First-principles data

Q: What does SCAN give for HfTiO4 (P-4m2) (on the lattice of HfZrO4)?
A: The calculated band gap is 2.5 eV.
Measurements on HfTiO4 (orthorhombic, Pbcn) find an optical gap of 3.42 eV (nanostructure, nanocrystalline sputtered film, allowed indirect transition, optical transmission).

Task: estimate the GGA-PBE result for IrCoGe (No. 194) (pressure: 12 GPa).
Answer: calculated band gap 0.0 eV

Q: What does HSE06@PBE give for rutile tin(IV) oxide (+2% [001] uniaxial strain)?
A: The calculated band gap is 2.6 eV.
When unstrained SnO2 (rutile, P42/mnm) is measured, the band gap is 3.8 eV (powder, UV-vis-NIR diffuse reflectance).

Q: What does HSE03 give for ordered Zr₀.₅Ti₀.₅S₂ (No. 115)?
A: The calculated band gap is 0.9 eV.

Q: What does r²SCAN give for Co2Ni2Ag (R-3m)?
A: The calculated band gap is 0.0 eV.

Q: What does GGA-PBEsol give for Ba₂HfO₄ (No. 139) (-1% [001] uniaxial strain)?
A: The calculated band gap is 3.3 eV.

Q: What does HSE give for an ultrathin sheet of SnTaVS₆?
A: The calculated band gap is 0.0 eV.

Task: estimate the r²SCAN result for ordered SnS₀.₅Se₀.₅ (No. 38) (pressure: 1 GPa).
Answer: calculated band gap 0.5 eV

Q: What does HSE06@PBE give for Mg₂LaTaO₆ (No. 12)?
A: The calculated band gap is 4.8 eV.

Q: What does GGA-PBE give for Mn₂SbPb (No. 187) (ε_biax = +2% in the (0001) plane, all other strains zero)?
A: The calculated band gap is 0.0 eV.

Task: estimate the revPBE result for Pd₃Cu₃Sn₂ (No. 166) (pressure: 16 GPa).
Answer: calculated band gap 0.0 eV

Task: estimate the GGA-PBE result for CsCl-type rubidium iodide (No. 221).
Answer: calculated band gap 3.3 eV
As measured, RbI (rocksalt, Fm-3m) has a band gap of 6.1 eV.

Q: What does PBE0@PBE give for zincblende zinc monosulfide ((111) biaxial strain, ε = +1%)?
A: The calculated band gap is 3.9 eV.
In the lab, unstrained ZnS (zinc blende, F-43m) shows a band gap of 3.7 eV.

Q: What does GW (G0W0@LDA) give for zincblende cadmium(II) telluride (No. 216) ((001) biaxial strain, ε = -1.2%)?
A: The calculated band gap is 1.1 eV.
Experimentally, unstrained CdTe (F-43m) has a band gap of 1.45 eV (298 K).

Q: What does DFT-LDA give for MgZn4O5 (I-4m2) (-2.25% uniaxial strain along [001], other dimensions held)?
A: The calculated band gap is 1.1 eV.
In experiments on Zn0.8Mg0.2O (alloy, wurtzite, P63mc), the optical gap is 3.75 eV (film, 300 K, nominal composition, Mg fraction 0.1725 by EDX, Tauc plot of absorption).

Q: What does GGA-PBE give for zirconium(III) nitride (No. 225) (at the lattice parameters of InN)?
A: The calculated band gap is 0.0 eV.
As measured, unstrained ZrN (Fm-3m) has a band gap of 0 eV (a metal, no gap).